Compound & Space group & Method & Remark & net magnetization [μB per atom] & experiment \\
\hline
CoIr2S5 & No. 11 & r²SCAN+rVV10 & - & 0.00 & - \\
AuSbF2 & No. 5 & r²SCAN+rVV10 & - & 0.00 & - \\
Mn2Sn2O5 & No. 63 & r²SCAN+U+rVV10 & - & 0.00 & - \\
In3B4 & R-3m & DFT-r2SCAN & - & 0.00 & - \\
Ga2N & R-3m & DFT-r2SCAN & - & 0.00 & - \\
NiScRhO5 & No. 14 & DFT-HSE06 & - & 0.00 & - \\
tetragonal AgGaS2 & - & r²SCANh & - & 0.00 & - \\
Li2CuO2 & No. 71 & r²SCAN+U+rVV10 & - & 0.00 & saturation moment per atom 0.198 μB (single crystal, in a saturating field, 1.45 K, pulsed-field magnetization to 60 T) \\
Ba3ScInSb4 & No. 31 & DFT-r2SCAN & - & 0.00 & - \\
ZrTiS6 & No. 6 & r²SCAN+rVV10 & - & 0.00 & - \\
LaAgRuO4 & No. 26 & DFT-r2SCAN & the magnetic order is undecided & 0.29 & - \\
Mg7Mo2O10 & No. 5 & r²SCAN+U & - & 0.00 & - \\
Zn2MnSnO6 & No. 163 & r²SCAN+U+rVV10 & - & 0.30 & - \\
Mn2FeSbO6 & No. 146 & r²SCAN+U & - & 0.50 & Mn2FeSbO6 (ilmenite-type, Fe/Sb disordered, R-3): saturation moment per atom 0.435 μB (ceramic, 10 K, SQUID magnetometry) \\
TiCoZnSb2 & Pm & r²SCAN+rVV10 & - & 0.00 & - \\
Chevrel-phase CoMo3S4 & No. 2 & DFT-PBEsol & - & 0.00 & - \\
K9Co7O16 & No. 3 & DFT-HSE06 & - & 0.19 & - \\
CaGaSb2 & C2/m & DFT-r2SCAN & - & 0.00 & - \\
TiAuZnSb & Cm & r²SCAN+rVV10 & the magnetic order is undecided & 0.00 & - \\
ZnGa(CN2)N & No. 31 & r²SCAN+rVV10 & - & 0.00 & - \\
Sc2GaN3 & No. 164 & DFT-r2SCAN & - & 0.00 & - \\
InWO3 & No. 2 & r²SCAN+rVV10 & - & 0.00 & - \\
MnTh2CN2 & No. 71 & DFT-r2SCAN & - & 0.00 & - \\
NiGe35Si4 & No. 82 & DFT-r2SCAN & - & 0.00 & - \\